Calculated properties

At the GGA-PBEsol level, the (010) surface plane of Mn3As2 (C2/m) (film 3.5 angstroms in thickness) shows a work function of 4.4 eV. According to DFT-LDA, a slab model of the (110) surface of Au3CuIn2 (~8 Å thick) has a work function of 4.8 eV. At the DFT-LDA level, the (001) surface of YN (Fm-3m) (14.5 Å film) shows a work function of 3.5 eV. At the DFT-LDA level, the (110) surface plane of Al2MnCu (P4/mmm) (film 7.9 angstroms in thickness) shows a work function of 4.8 eV. At the r²SCAN level, substitutional Te on the I site (Te_I) in a sheet of ZrPI (doped with 6.25% tellurium) (remark: doubtful) shows a work function of 6.7 eV. At the GGA-PBEsol level, the (100) surface of TaNbC2 (C2/m) (11.0 Å film) shows a work function of 4.1 eV. According to GGA-PBE, the (110) surface plane of RuIr (P4/mmm) (film 5.7 angstroms in thickness) has a work function of 5.1 eV. According to DFT-LDA, the (010) surface plane of Ti2SiGe (C2/m) (film 9.1 angstroms in thickness) has a work function of 4.3 eV. According to GGA-PBE, the (110) surface plane of HfZrCN (P4/mmm) (film 4.6 angstroms in thickness) has a work function of 2.6 eV. According to GGA-PBE, a nanosheet of Ge4H (outermost H replaced by F) has a work function of 7.0 eV. At the r²SCAN level, the (100) surface plane of HfTiMo2Si4 (C2/m) (film 18.8 angstroms in thickness) shows a work function of 3.9 eV. At the GGA-PBEsol level, the (001) surface of Ta (Im-3m) (9.8 Å film) shows a work function of 3.9 eV. As measured, the (001) surface of Ta (Im-3m) has a work function of 4.15 eV (single crystal, (001) face). At the GGA-PBEsol level, the (100) surface of NaFeAs (P4/nmm) (7.7 Å film) (remark: doubtful) shows a work function of 3.2 eV. When NaFeAs (P4/nmm) is measured, the work function is 2.45 eV (on the (001) face, by laser photoemission, on a cleaved crystal). At the r²SCAN level, the (010) surface plane of W3MoSi8 (Cmmm) (film 7.9 angstroms in thickness) shows a work function of 4.6 eV. According to WC, the (110) surface plane of TiTaRu2 (P4/mmm) (film 8.7 angstroms in thickness) has a work function of 4.3 eV. According to r2SCAN+rVV10, the (100) surface plane of AuIn4 (C2/m) (film 6.1 angstroms in thickness) has a work function of 4.0 eV. At the GGA-PBEsol level, the (001) surface plane of MoCrSi2 (P2_1) (film 14.1 angstroms in thickness) shows a work function of 4.1 eV. According to PBE+D3(BJ), a nanosheet of Bi3Se4 (R-3m) (1 layer thick) has a work function of 4.5 eV. At the GGA-PBEsol level, the (11-20) surface plane of PdAg3 (P-6m2) (film 5.6 angstroms in thickness) shows a work function of 4.3 eV. According to PBE+D3(BJ), a nanosheet of SnMoS4 (C2/m) (1 layer thick) has a work function of 5.9 eV. According to GGA-PBEsol, a slab model of the (110) surface of AgCuNiSn (thickness of about 9 Å, with substitution of the outermost Sn by Sb) has a work function of 4.4 eV. At the PBE+D3 level, the (100) surface plane of barium monosilicide (BaSi) (Cmcm) (film 5.0 angstroms in thickness) shows a work function of 2.3 eV. At the r²SCAN level, the (10-10) surface plane of lithium-intercalated graphite (LiC6) (film 7.5 angstroms in thickness) shows a work function of 5.7 eV. According to r²SCAN, the (100) surface plane of RuRh (C2) (film 9.1 angstroms in thickness) has a work function of 4.7 eV.